Crystal & Space group & Case & Theory & Volume [Å³ per atom] & lab value \\
\hline
BrH phase III & - & at 1 GPa & PET-OMAD-S+D3(BJ) (machine-learned potential) & 17.8 & BrH (Cmc21) at ambient pressure: volume = 23.36 Å³/atom (diffraction) \\
Ca₄I₂STe & P2/m & - & PET-OMat-S (machine-learned potential) & 30.7 & - \\
MgSSe₄Zn₄ & I4̄m2 & +2% uniaxial strain along [001] & vdW-DF3-opt2 & 22.9 & - \\
C₂Nb₃Si₂V & Pm & - & PBEsol & 13.1 & - \\
Nb₂Si₂Ta & P4/mbm & - & HSE06 & 15.6 & - \\
ZrTi2AlB & P4/mmm & - & PBEsol & 16.5 & - \\
Pb₄Se₃Te & R3m & - & HSE06 & 40.4 & - \\
RuPt2Ag & P4/mmm & - & PBEsol & 15.0 & - \\
cinnabar-type HgTe & - & +2% biaxial strain in the (11-20) plane & optB88-vdW & 33.0 & unstrained HgTe (F-43m): volume = 33.85 Å³/atom (diffraction) \\
Ga2SiSe & I-42d & - & PET-MAD-S 1.6+D3(BJ) (machine-learned potential) & 22.8 & - \\
Nb₂Pt & I4/mcm & -1.6% biaxial strain in the (001) plane & MS-PBEl & 17.1 & - \\
InSbSn & P3m1 & - & PBEsol & 28.2 & - \\
AuCu₂Ir₆Ta₃ & Immm & - & GAM & 15.1 & - \\
3R-CuLaO₂ & - & +1.2% biaxial strain in the (0001) plane & rev-vdW-DF2 & 18.7 & unstrained CuLaO2 (R-3m): volume = 18.10 Å³/atom (diffraction) \\
Cd₃Mg₂O₆Zn & C2 & - & PBEsol & 16.9 & - \\
m-HfO₂ & - & - & CHGNet 0.3.0 (machine-learned potential) & 11.7 & volume = 11.53 Å³/atom (diffraction) \\
ilmenite-type GeMgO₃ & R3̄ & -2% uniaxial strain along [0001] & AM05 & 9.7 & unstrained GeMgO3 (R-3): volume = 9.67 Å³/atom (diffraction) \\
AsCuNa₂S₄ & I4̄2m & - & HSEsol & 22.3 & - \\
Al₂GaIn₃Sb₆ & Cm & - & MACE-MPA-0 (machine-learned potential) & 32.8 & - \\
Pb₂SeSnTe₃Zn & Pm & - & r2SCAN & 32.4 & - \\
InSc₂Te₂Y & P4mm & +0.8% biaxial strain in the (001) plane & HISS+SOC & 26.7 & - \\
BaAu2Te2 & I4/mmm & - & TM & 27.4 & - \\
L12 Cu₃Pt & - & - & BEEF-vdW & 13.3 & - \\
Al₂As₅Ga₄P & Cm & - & GFN1-xTB (tight binding) & 22.9 & - \\